DFT (r2SCAN) predicts that TaNb5C6 (P-6) (+2% biaxial strain in the (0001) plane) has a volume of 12.5 Å³ per atom. PET-OMat-S (machine-learned potential) gives Al2Mo (P4/mmm) a formation energy of -0.07 eV per atom. LAK predicts that Mo4Re (C2/m) (-0.5% biaxial strain in the (001) plane) has a density of states within about 0.2 eV of the Fermi level of 0.709 states/eV per atom. DFT (r2SCAN) predicts that CGa2Th (R-3m) has a density of states within about 0.4 eV of the Fermi level of 0.379 states/eV per atom. DFT-PBE predicts that monoclinic HNaO (P21/m) (-1% [100] uniaxial strain) has a lowest optical phonon at the zone centre (negative if imaginary) of -166.2 cm⁻¹, a mean electronic relative permittivity of 2.337 and a long-wavelength refractive index (mean over directions) of 1.529. In the lab, unstrained HNaO (orthorhombic, Cmcm) shows a refractive index of 1.472 (at 589 nm, greatest principal value). PET-OMat-S (machine-learned potential) predicts that AsMnV (P4/nmm) (+2.25% (100) biaxial strain, out-of-plane dimension fixed) has an energy relative to the unstrained cell of 7.910 meV/atom and a mean in-plane stress, positive in tension of 3.851 GPa. PET-OMat-S+D3(BJ) (machine-learned potential) predicts that AgBiO2 (R-3m) has a volume of 18.4 Å³ per atom. DFT (LDA) predicts that rock-salt SnTe (Fm-3m) has a volume of 30.5 Å³ per atom. Measurements on it find a volume of 31.11 Å³/atom (diffraction). B3LYP predicts that S3Se2Zn5 (Cm) has a calculated smallest direct gap of 3.025 eV. TPSS predicts that Co3Rh3W2 (Amm2) has a net magnetic moment of 0.24 μB per atom. DFT-PBEsol predicts that Al4Ga3N8Y (Cm) has a hole mass (harmonic mean over directions) of 3.158 m_e. DFT-PBE predicts that BaN8Si6 (Imm2) (biaxially strained by +0.5% in the (100) plane) has a volume of 12.3 Å³ per atom. HSE06@PBE predicts that AlIn2N3 (Cmc21) (under 20 GPa) has a calculated band gap of 1.93 eV. PBE0 predicts that Ag2AlInSe4 (Aem2) has a calculated band gap of 1.34 eV. DFT-PBE gives Ag2BrCl (Imma) a volume of 23.5 Å³ per atom. MACE-MPA-0 (machine-learned potential) predicts that FeCoS2 (Imm2) has a formation energy of -0.25 eV per atom.